Calculated properties

According to HSEsol, a nanosheet of Sb2 Te3 has a calculated band gap Eg of 0.98 eV.

At the GW (G0W0@LDA) level, Rb2PdC2 [P-3m1] (remark: doubtful: the result may have an error that comes from the set-up or the analysis) shows a calculated minimum direct band gap of 2.376 eV. Experiment gives it a smallest direct gap of 2.77 eV (powder, diffuse reflectance).

At the DFT-LDA level, IrPd2NiGe2 [P-4m2] (+0.8% uniaxial strain along [001]) shows a D(E) averaged from about 0.2 eV below to about 0.2 eV above EF of 0.391 states/eV per atom.

According to HSE, Al1 In1 P1 Sb1 [Pmm2] has a calculated minimum direct band gap of 0.822 eV.

At the GGA-PBE level, As4 Si3 [I-43d] (remark: doubtful) shows a D(E) averaged from about 0.4 eV below to about 0.4 eV above EF of 0.276 states/eV per atom.

At the GFN1-xTB (tight binding) level, As1 Ga1 [P63/mmc] shows an atomic volume of 19.8 Å³ per atom. In experiments on As1 Ga1 (F-43m), the volume is 22.59 Å³/atom (diffraction).

At the GGA-PBE level, C6 Si5 Sn1 [P3m1] ((0001) plane strained biaxially by -1.2%) shows an atomic volume of 11.2 Å³ per atom.

According to PET-OMAD-S (machine-learned potential), CdZnAsCl [R3m] has a formation enthalpy of -0.39 eV atom⁻¹.

According to PBE+U, Cd2 Mg1 Se6 Zn3 [P31m] (under uniaxial strain of -1.2% in the [1-100] direction) has a reciprocal of the direction-averaged inverse hole effective mass of 0.358 m_e.

According to DFT-LDA, Hg6 S7 Zn1 [I-4m2] (at 1 GPa) has an a of 4.036 Å, a length of lattice vector c of 40.46 Å, a density ρ of 7.527 g cm⁻³, an average nearest-neighbour interatomic distance of 2.470 Å, a minimum first-shell distance around Zn of 2.328 Å and a longest Zn–X distance (X = first-shell neighbor) of 2.328 Å.

At the PW91 level, a nanosheet of Bi2 Br3 I3 (+2.4% in-plane uniaxial strain perpendicular to the shortest lattice vector) (remark: doubtful) shows an electron affinity (EA) of 4.19 eV.

According to GGA-PBE, CuPt-ordered InAlP2 [R3m] has a configurational energy (P-4m2 ordering taken as zero) of 14.80 meV per atom.

At the DFT-LDA level, Ba3 O8 W2 [R-3m] (remark: doubtful) shows a D(E) averaged from about 0.4 eV below to about 0.4 eV above EF of 0.590 states/eV per atom.

At the GGA-PBE level, C14 Laves phase TiFe2 [P63/mmc] shows an atomic volume of 12.8 Å³ per atom. Measurements on it find a volume of 13.00 Å³/atom (diffraction).

According to WC, Pd4 Si1 V1 [Pmmn] (remark: not the ground state) has a D(E) averaged from about 0.4 eV below to about 0.4 eV above EF of 0.874 states/eV per atom, a DOS spin polarization near EF of 47.97 % and a largest on-site spin moment of 1.510 μB.

At the GGA-PBE level, Al1 H4 Tl1 [C2/c] shows a formation enthalpy of 0.11 eV atom⁻¹.

According to GGA-PBEsol, Ba1 Cu1 O4 Sn1 [I4mm] (at 8 GPa) has an a of 3.763 Å, a length of lattice vector c of 12.69 Å, a density ρ of 7.087 g cm⁻³, an average nearest-neighbour interatomic distance of 2.075 Å and a mean Sn-site bond distance (CN = 4) of 2.110 Å.

According to GGA-PBEsol, Mo1 O6 W1 [P4/mmm] ((001) plane strained biaxially by +1.5%) (remark: without LO-TO splitting) has an ω_max(Γ) of 918 cm-1.

At the GGA-PBEsol level, Mo2 O8 Sc1 Tl1 [P-3m1] (under uniaxial strain of +2.4% in the [0001] direction) shows a mean lateral strain ε_lat of -0.331 %.

According to MEAM (force field), Fe7 Mn1 [Cmmm] ((010) plane strained biaxially by -0.5%) has an energy relative to the unstrained structure of 0.611 meV per atom and a direction-averaged in-plane stress σip (positive for tension) of -1.675 GPa.

According to PET-OMAD-S (machine-learned potential), delafossite CuRhO2 [R-3m] ((0001) plane strained biaxially by +2.4%) has a minimum optical phonon frequency ω_min at the Γ point (imaginary modes negative) of 123.8 cm-1.

At the PBE+U level, Al1 O3 V1 [R-3] shows a magnetic moment of 0.00 μ_B/atom.

According to HSE, Li2SnF6 [P-31m] has a calculated band gap Eg of 7.38 eV.

According to r²SCAN, Ge1 O8 Si3 [C2/m] ((100) plane strained biaxially by +2%) has a low-frequency dielectric constant of 11.9.

According to SevenNet-l3i5 (machine-learned potential), FeCoPt6 [P4mm] has a bulk modulus B of 244 GPa.

At the GGA-PBEsol level, S1 Zn1 [P63/mmc] shows a calculated minimum direct band gap of 1.762 eV. In the lab, S1 Zn1 (sphalerite, F-43m) shows a band gap of 3.67 eV.

At the PW91 level, Ba1 O6 Pb1 Ti2 [Amm2] shows a calculated band gap Eg of 1.81 eV.

At the DFT-LDA level, As4 Bi2 Se1 Te8 [Cm] shows a reciprocal of the direction-averaged inverse hole effective mass of 0.182 m_e.

According to Stillinger-Weber (force field), Cd4 S1 Se2 Te1 [Pmm2] has an atomic volume of 28.4 Å³ per atom.

According to GGA-PBE, WC-type CrC ((0001) plane strained biaxially by -2%) has an atomic volume of 8.1 Å³ per atom.

According to HSEsol, Nb1 Sb2 Ta1 [Imm2] has a calculated band gap Eg of 0.00 eV.

According to SevenNet-0 (machine-learned potential), LaCo2As2 [I4/mmm] (-1.5% biaxial strain in the (001) plane) has an atomic volume of 17.5 Å³ per atom. Measurements on unstrained LaCo2As2 (I4/mmm) find a volume of 17.21 Å³/atom (298 K, diffraction).